crystal; space group; system; method; remark; result; measured
CoCu intermetallic; P-6m2, No. 187; -1% uniaxial deformation along [11-20]; PBEsol; -; mean atomic volume 11 Å3/atom; -
PbO; -; sheet, +6% uniaxial strain in its plane, at right angles to a shortest lattice vector, other dimensions held; PBEsol; -; "strain-induced change in total energy 10.88 meV atom⁻¹; σ2D (uniaxial, tensile positive) 1.447 N/m"; -
Ca2MgHgN2I2; Cmm2; -; GLLB-SC; -; average electron effective mass 0.40 mₑ; -
cubic double perovskite Ba2CaOsO6; -; at 3 GPa; PBEsol; -; "density of states within about 0.2 eV of the Fermi energy 0.522 states/eV per atom; spin polarization near the Fermi level 57.48 %"; -
BeCdHgSe3 (beryllium cadmium mercury selenide); P3m1, No. 156; -; PBEsol; -; compression modulus 55 GPa; -
GaInSb2; C2/m; -; LDA; -; lowest ω_opt(Γ) (< 0 if imaginary) 28.31 cm^-1; -
copper thiogallate; P4/mmm, No. 123; -; LDA; -; calculated bandgap energy 0.0 eV; CuGaS2 (chalcopyrite, I-42d): band gap 2.4 eV
Rb2Ni3S4 (rubidium nickel sulfide); Fmmm, No. 69; -1.5% uniaxial deformation along [010]; HSE06; -; calculated direct gap Eg,dir 2.635 eV; -
Ga3P2As; Cm, No. 8; Cm-type ordering; PBEsol; -; mean atomic volume 21 Å3/atom; -
GaIn2BP4; Pm, No. 6; [010], [001] shear strain component = +3%; PBE; doubtful: the gap is so narrow that the bands may be inverted; orientationally averaged effective hole mass (harmonic average) 0.191 mₑ; -
wurtzite AlSb; P63mc; -1.2% biaxial strain in the (0001) plane; PBE; -; strain perpendicular to the (0001) plane 0.547 %; -
B2NP; P3m1; at 6 GPa; GFN1-xTB (tight binding); -; density of states within about 0.4 eV of the Fermi energy 0.196 states/eV per atom; -
LuScO2Br2; P4mm, No. 99; -3.6% (001) biaxial strain, out-of-plane dimension fixed; PBE+D3(BJ); -; "strain-induced change in total energy 34.37 meV atom⁻¹; avg. in-plane stress (+ = tension) -8.783 GPa"; -
high quartz (silicon(IV) oxide); -; -; PBE+D3(BJ); doubtful: it includes the strain energy of another functional's geometry; energy per atom referenced to the C2221 structure -6.27 meV atom⁻¹; -
SnGe (tin germanide); P63mc, No. 186; -; PBEsol; -; "electronic density of states at the Fermi level N(EF) 0.026 states/eV per atom; G_Hill 31.63 GPa; Young's modulus (Voigt–Reuss–Hill average) 79.15 GPa; energy per atom referenced to the C2/m structure -40.03 meV atom⁻¹"; -
CoAl; P-6m2; -; PBEsol; -; net spin moment 0.3 μB/atom; -
Ga3AlAs4 (gallium aluminum arsenide); R3m, No. 160; +2% uniaxial deformation along [1-100]; PBEsol; -; average lateral strain -0.456 %; -
SrBrI; P3m1, No. 156; -; rev-vdW-DF2; -; "ρ_calc 4.014 g cm⁻³; average nearest-neighbour interatomic distance 3.136 angstrom; cell parameter a 4.645 angstrom; unit cell dimension c 6.519 angstrom; mean Sr-site bond distance (CN = 6) 3.173 angstrom"; -
tetragonal perovskite lead(II) titanate; -; -; GLLB-SC; -; calculated direct gap Eg,dir 3.653 eV; -
Fe4CoB2P; I4/mcm, No. 140; -; PBE; -; enthalpy of formation -0.4 eV/atom; -
selenious anhydride; P42/mnm, No. 136; -; PBE; -; mean atomic volume 12 Å3/atom; SeO2 (P42/mbc): volume 14.65 Å³/atom (173 K, diffraction)
CdFeC2O6; R-3, No. 148; -; PET-OMat-S (machine-learned potential); -; mean atomic volume 11 Å3/atom; -
SrGeCO; R3m, No. 160; -; PBE; -; mean atomic volume 19 Å3/atom; -
IrMoO5 (iridium molybdenum oxide); Amm2, No. 38; biaxial ε∥ = +4.5%, (001) plane; PBE; doubtful; strain-induced change in total energy 76.07 meV atom⁻¹; -